First-principles data

[r²SCAN] BaSrMgB2S6 (Cm, #8), -1% (100) biaxial strain: cell volume per atom = 22 Å³ per atom
[r²SCAN] CoCu5 (P4/mmm), +2.25% uniaxial strain along [001]: cell volume per atom = 11 Å³ per atom
[SevenNet-0 (machine-learned potential)] AgSnGaF6 (P312, #149), -1% (11-20) biaxial strain: cell volume per atom = 16 Å³ per atom
[HSE] V4N3 (I4/mmm, #139): cell volume per atom = 9 Å³ per atom
[PET-OMat-S (machine-learned potential)] PMCA Cu2ZnSnS4: cell volume per atom = 20 Å³ per atom; vs lab value: Cu2ZnSnS4 (I-4): volume = 20.02 Å³/atom (293 K, diffraction)
[GFN1-xTB (tight binding)] zinc blende AlAs (F-43m, #216), +0.75% (110) biaxial strain: cell volume per atom = 22 Å³ per atom; vs lab value: unstrained AlAs (F-43m): volume = 22.67 Å³/atom (diffraction)
[HSE] SrPbF6 (Fm-3m, #225): cell volume per atom = 22 Å³ per atom; vs lab value: SrPbF6 (P42/mmc): volume = 15.20 Å³/atom (diffraction)
[WC] LuCuOS (P4/nmm, #129), under 5 GPa: cell volume per atom = 14 Å³ per atom